formula & space group & system & method & mean atomic volume [Å³/atom] & observed \\
\hline
MgZr2 & C2/m & - & mBEEF & 23 & - \\
Zn$_{2}$Ga$_{2}$O$_{5}$ & R3m, #160 & under biaxial strain of +1.5% in the (10$\bar{1}$0) plane & r²SCAN+D4 & 11 & - \\
RbCdP & P6$_{3}$/mmc, #194 & - & PBEsol+D3(BJ) & 28 & - \\
InGa$_{2}$S$_{2}$ & R3m, #160 & - & DFT (PBEsol) & 20 & - \\
GaAl2BAs4 & Pm & - & PET-OMAD-S (machine-learned potential) & 20 & - \\
Cs$_{2}$KOI & P4/mmm, #123 & - & r²SCAN+D4 & 37 & - \\
Cs2MoOBr5 & I4mm & -1.5% biaxial strain in the (001) plane & DFT (r2SCAN) & 34 & - \\
YTlTe$_{2}$ & R$\bar{3}$m, #166 & - & PET-MAD-S 1.6 (machine-learned potential) & 35 & - \\
LiPbAs & P4/nmm, #129 & - & DFT (PBEsol) & 21 & - \\
BeZnSe$_{2}$ & R3m, #160 & - & DFT (r2SCAN) & 20 & - \\
stannite-type CZGS & - & - & vdW-DF-cx & 19 & - \\
cadmium germanium phosphide chalcopyrite & - & - & DFT (r2SCAN) & 22 & volume 22.15 Å³/atom (diffraction) \\